According to PBE, a sheet of WTiMoS6 (-0.5% uniaxial strain in its plane, at right angles to a shortest lattice vector) has an ionization potential of 6.12 eV.
According to r2SCAN+rVV10, Pb4SSe2Te (Pm) (remark: doubtful) has a hole mass (harmonic mean over directions) of 0.178 m_e.
According to rigid-ion Morse (force field), ScAlO3 (Cm) (+1% biaxial strain in the (100) plane) has an energy relative to the unstrained cell of 1.202 meV/atom and a mean in-plane stress, positive in tension of 1.691 GPa.
At the AM05 level, 2H-SiC (remark: without LO-TO splitting) shows a top optical phonon of 833 cm⁻¹. Experimentally, SiC (3-layer polytype, F-43m) has a highest zone-centre phonon of 795 cm⁻¹ (Raman).
At the PBE level, monoclinic Hf2Zr3Se10 (C2/m) shows a lattice constant a of 12.64 Å, a lattice constant b of 5.003 Å, a lattice constant c of 12.01 Å, a density of 7.052 g/cm³, a mean distance to the nearest neighbour of 2.689 Å and a β of the conventional cell of 118.3 °.
At the PBEsol level, orthorhombic SrGe6N8 (Imm2) shows a volume of 13.6 Å³ per atom.
According to GW (G0W0 from PBEsol), SnHfO3 (R-3) (+3% biaxial strain in the (0001) plane) has a theoretical smallest direct gap of 4.687 eV.
According to PBE, triclinic Al5InWO12 (P1) ((001) in-plane biaxial strain of +1%, no out-of-plane cell relaxation) has a hole mass (harmonic mean over directions) of 3.326 m_e, an energy relative to the unstrained cell of 2.530 meV/atom and a mean in-plane stress, positive in tension of 4.426 GPa.
According to PBE, NiAs-type MnSe (P63/mmc) (under uniaxial strain of -0.5% in the [1-100] direction) (remark: without LO-TO splitting) has a top optical phonon of 195 cm⁻¹.
According to PET-OMat-S (machine-learned potential), tetragonal Mg2Pb3Se5 (I4/mmm) (under uniaxial strain of +0.8% in the [100] direction) has an energy relative to the unstrained cell of 0.291 meV/atom and a uniaxial stress, positive in tension of 0.428 GPa.
According to r2SCAN+SOC, rock-salt YN has a volume of 14.7 Å³ per atom. Measurements on it find a volume of 14.50 Å³/atom (diffraction).
At the LDA level, monoclinic CdMnS2 (Cm) (under uniaxial strain of -1.2% in the [100] direction) shows a mean electron mass of 0.24 electron masses.
At the LDA level, orthorhombic AuCuSn2 (Imm2) ((100) in-plane biaxial strain of +3%) shows a density of states within about 0.2 eV of the Fermi level of 0.365 states/eV per atom.
According to LDA, a freestanding sheet of TiSSe (+1.2% in-plane biaxial strain) has a density of states within about 0.2 eV of the Fermi level of 0.255 states/eV per atom, an energy relative to the unstrained cell of 2.085 meV/atom and a mean in-plane stress, positive in tension of 0.975 N/m.
At the HSE06 level, Si3GeSn2 (Imm2) shows a theoretical smallest direct gap of 0.811 eV.
According to PBEsol, hexagonal Y5Sb3 (P63/mcm) has a lattice constant a of 8.863 Å, a lattice constant c of 6.223 Å, a density of 6.352 g/cm³ and a mean distance to the nearest neighbour of 3.045 Å. Experimentally, Y5Sb3 (P63/mcm) has a = 8.889, c = 6.326 Å (powder X-ray diffraction).
According to PBE, monoclinic Co3Pd2Ni3 (Pm) ((001) in-plane biaxial strain of +1%) has a volume of 12.3 Å³ per atom.
At the PET-OMAD-S (machine-learned potential) level, tetragonal MgTaOs2C4 (P4mm) shows an energy of formation of 0.56 eV per atom.
According to HSE06@PBE, InGaAl2O6 (Cm) (-1% uniaxial strain along [100]) has a theoretical band gap of 3.85 eV.
At the PBE level, tetragonal LaCuTi2O6 (P4/mmm) shows a lowest optical phonon at the zone centre (negative if imaginary) of -115.0 cm⁻¹.
At the GW (G0W0 from PBEsol) level, InGa3Se3S (P3m1) (at 1.5 GPa) shows a theoretical band gap of 1.44 eV.
At the PBE+U level, orthorhombic Ca3Gd2Co17Ge8 (Amm2) shows a lattice constant a of 4.011 Å, a lattice constant b of 25.42 Å and a lattice constant c of 8.950 Å.
According to r2SCAN+D3(BJ), hexagonal MoReS2Se2 (P-6m2) (under uniaxial strain of +0.5% in the [1-100] direction) has a theoretical band gap of 0.00 eV.
At the PBE level, tetragonal Zr2SnTiO8 (I-42m) shows a density of 5.815 g/cm³, a mean distance to the nearest neighbour of 1.989 Å, a lattice constant a of 5.068 Å, a lattice constant c of 10.61 Å and a mean distance from the Ti site to its 4 nearest neighbours of 1.868 Å.
According to LAK, Ca2LaGeP (P4mm) has an energy of formation of -0.56 eV per atom.
According to PBE, trigonal Y2O2S ((11-20) in-plane biaxial strain of -1%) has a lattice constant a of 3.784 Å, a lattice constant c of 6.552 Å, a density of 4.898 g/cm³, a mean distance to the nearest neighbour of 2.379 Å, a shortest distance from S to its first shell of neighbours of 2.853 Å and a longest distance from S to its first shell of neighbours of 2.877 Å. Measurements on unstrained Y2O2S (La2O3 type, P-3m1) find a = 3.78, c = 6.56 Å. Measurements on unstrained Y2O2S (hexagonal, P-3m1) find a density of 4.9 g/cm³.
According to MACE-MPA-0 (machine-learned potential), Co3O4 (Fd-3m) (remark: not the ground state) has a volume of 10.2 Å³ per atom. Experimentally, Co3O4 (Fd-3m) has a volume of 9.37 Å³/atom (diffraction).
According to PBE, CaIrO3 (Cmcm) (at 4 GPa) (remark: doubtful) has a net moment of 0.12 μB per atom. Experiment gives CaIrO3 (Cmcm) at ambient pressure a saturation moment per atom of 0.008 μB (polycrystal, 5 K, SQUID magnetometry).
According to LDA, cubic Mn3GaN (Pm-3m) (spin-restricted) has a density of states within about 0.4 eV of the Fermi level of 1.347 states/eV per atom and an energy relative to the ferromagnetic start of 64.59 meV per Mn atom.
According to PET-OMat-S (machine-learned potential), rhombohedral CdHgS2 (R3m) has a lowest optical phonon at the zone centre (negative if imaginary) of 32.70 cm⁻¹.
At the r2SCAN level, Sc4In3N7 (R-3m) (R-3m order with 29% unlike pairs) (remark: doubtful: it includes the strain energy of another functional's geometry) shows an energy relative to the R-3m order with 14% unlike pairs of 7.468 meV/atom.
At the EAM (force field) level, L10 NiFe (under uniaxial strain of +1% in the [001] direction) shows an energy relative to the unstrained cell of 0.263 meV/atom and a uniaxial stress, positive in tension of 0.766 GPa.